First-principles data

We ran r2SCAN meta-GGA on Ca2Ru2O7 (Ima2) and found that its magnetic moment is 0.00 μB/atom.
When UB4H16 (Cmcm) is calculated with r2SCAN+rVV10, the magnetic moment is 0.10 μB/atom.
When shandite Sn2Co3S2 is calculated with r2SCAN meta-GGA, the magnetic moment is 0.14 μB/atom. In experiments on it, the saturation moment per atom is 0.1329 μB (shandite, magnetometry).
When Ba2LaIrO6 (R-3) is calculated with r2SCAN meta-GGA, the magnetic moment is 0.20 μB/atom.
When double perovskite Ca2MnReO6 (P21/c) is calculated with r2SCAN+U, the magnetic moment is 0.40 μB/atom.
When Na3UF8 (I4/mmm) is calculated with r2SCAN+U, the magnetic moment is 0.08 μB/atom.
We ran r2SCAN+U on Mn2K3F7 (I4/mmm) and found that its magnetic moment is 0.00 μB/atom.
When Co2N (Pnnm) is calculated with r2SCAN meta-GGA, the magnetic moment is 0.00 μB/atom.